First-principles data

PBEsol gives HfIr2Ga [I4/mmm] (-2.4% isotropic strain within the (001) plane) (remark: without LO-TO splitting) a maximum zone-center phonon frequency (no LO-TO splitting) of 213 cm-1. LDA gives 1T-NbTe2 [P-3m1] (remark: without LO-TO splitting) a maximum zone-center phonon frequency (no LO-TO splitting) of 260 cm-1. Measurements on NbTe2 (monoclinic distorted 1T, C2/m) find a highest zone-centre phonon of 254.1 cm⁻¹ (Raman spectroscopy). PBEsol gives Sn4STe3 [C2/m] (remark: without LO-TO splitting) a maximum zone-center phonon frequency (no LO-TO splitting) of 152 cm-1. r2SCAN gives Y2ZrScP2 [Immm] (-0.8% isotropic strain within the (001) plane) (remark: without LO-TO splitting) a maximum zone-center phonon frequency (no LO-TO splitting) of 270 cm-1. PET-OMat-S (machine-learned potential) gives AgSn2As3 [Cc] (remark: without LO-TO splitting) a maximum zone-center phonon frequency (no LO-TO splitting) of 211 cm-1. PBEsol predicts that CaGeTe2 [R-3m] (at 1 GPa) (remark: without LO-TO splitting) has a maximum zone-center phonon frequency (no LO-TO splitting) of 201 cm-1. r2SCAN predicts that ScN [P-6m2] (remark: without LO-TO splitting) has a maximum zone-center phonon frequency (no LO-TO splitting) of 336 cm-1. Experimentally, ScN (Fm-3m) has a highest zone-centre phonon of 340.7 cm⁻¹ (film, spectroscopic ellipsometry). LDA predicts that Sr3YO [Pm-3m] (remark: without LO-TO splitting) has a maximum zone-center phonon frequency (no LO-TO splitting) of 191 cm-1. r2SCAN predicts that K2LaBiS4 [P2/m] (remark: without LO-TO splitting) has a maximum zone-center phonon frequency (no LO-TO splitting) of 259 cm-1. r2SCAN gives SnSiO4 [Cmmm] (P = 10 GPa) (remark: without LO-TO splitting) a maximum zone-center phonon frequency (no LO-TO splitting) of 908 cm-1. PBEsol gives L12 ZrAl3 (remark: without LO-TO splitting) a maximum zone-center phonon frequency (no LO-TO splitting) of 329 cm-1. LDA gives ScKTe2 [P-3m1] (remark: without LO-TO splitting) a maximum zone-center phonon frequency (no LO-TO splitting) of 252 cm-1. HSE06 predicts that Sc2In3Ga3N8 [P3m1] (remark: without LO-TO splitting) has a maximum zone-center phonon frequency (no LO-TO splitting) of 720 cm-1. HSE06 gives V2Ga [I4/mmm] (remark: without LO-TO splitting) a maximum zone-center phonon frequency (no LO-TO splitting) of 306 cm-1. PBEsol+SOC gives Fr2TlScCl6 [Fm-3m] (remark: without LO-TO splitting) a maximum zone-center phonon frequency (no LO-TO splitting) of 289 cm-1. PBEsol gives Zr2VC3 [P4/mmm] (remark: without LO-TO splitting) a maximum zone-center phonon frequency (no LO-TO splitting) of 762 cm-1. PET-OMat-S (machine-learned potential) predicts that Cd4Zn3S7 [R3m] (remark: without LO-TO splitting) has a maximum zone-center phonon frequency (no LO-TO splitting) of 319 cm-1. PBEsol predicts that Rb2TiCl4Br2 [I4/mmm] (+2.4% isotropic strain within the (001) plane) (remark: without LO-TO splitting) has a maximum zone-center phonon frequency (no LO-TO splitting) of 326 cm-1. SevenNet-l3i5 (machine-learned potential) gives BeHg6Se5Te2 [R3m] (remark: without LO-TO splitting) a maximum zone-center phonon frequency (no LO-TO splitting) of 472 cm-1. HSE06+D3 predicts that Hg2Br3I [Cm] (at 0.5 GPa) (remark: without LO-TO splitting) has a maximum zone-center phonon frequency (no LO-TO splitting) of 248 cm-1. PET-OMAD-S (machine-learned potential) predicts that half-Heusler LuNiSb [F-43m] (remark: without LO-TO splitting) has a maximum zone-center phonon frequency (no LO-TO splitting) of 184 cm-1. MACE-MPA-0 (machine-learned potential) gives ZrTiNi2Ge4 [P4mm] (P = 10 GPa) (remark: without LO-TO splitting) a maximum zone-center phonon frequency (no LO-TO splitting) of 295 cm-1. r2SCAN+D3(BJ)-ATM predicts that tetragonal KNbO3 (+2% axial strain in the [001] direction) (remark: without LO-TO splitting) has a maximum zone-center phonon frequency (no LO-TO splitting) of 645 cm-1. In the lab, unstrained KNbO3 (orthorhombic perovskite, Amm2) shows a highest zone-centre phonon of 600 cm⁻¹ (ceramic, 300 K, Raman). EAM (force field) gives TiCu3 [Fm-3m] (remark: without LO-TO splitting) a maximum zone-center phonon frequency (no LO-TO splitting) of 262 cm-1. PET-OMAD-S (machine-learned potential) gives InSnSb [P6_3mc] (-1.2% axial strain in the [0001] direction) (remark: without LO-TO splitting) a maximum zone-center phonon frequency (no LO-TO splitting) of 128 cm-1. MACE-MPA-0 (machine-learned potential) gives YPt2Al3 [P6/mmm] (remark: without LO-TO splitting) a maximum zone-center phonon frequency (no LO-TO splitting) of 380 cm-1. PBEsol gives MnCoNi4 [Pmm2] (at 5 GPa) (remark: without LO-TO splitting) a maximum zone-center phonon frequency (no LO-TO splitting) of 303 cm-1. r2SCAN predicts that BeHgGeTe4 [I-4] (remark: without LO-TO splitting) has a maximum zone-center phonon frequency (no LO-TO splitting) of 437 cm-1. LDA predicts that Al4NSb3 [I-42m] (remark: without LO-TO splitting) has a maximum zone-center phonon frequency (no LO-TO splitting) of 578 cm-1. LDA gives CsCa4P2As [P4/mmm] (remark: without LO-TO splitting) a maximum zone-center phonon frequency (no LO-TO splitting) of 291 cm-1. vdW-DF2 gives Al4PSb3 [I-42m] (remark: without LO-TO splitting) a maximum zone-center phonon frequency (no LO-TO splitting) of 348 cm-1. PBEsol gives CrB-type YSi [Cmcm] (-4.5% uniaxial strain along [010]) (remark: without LO-TO splitting) a maximum zone-center phonon frequency (no LO-TO splitting) of 375 cm-1.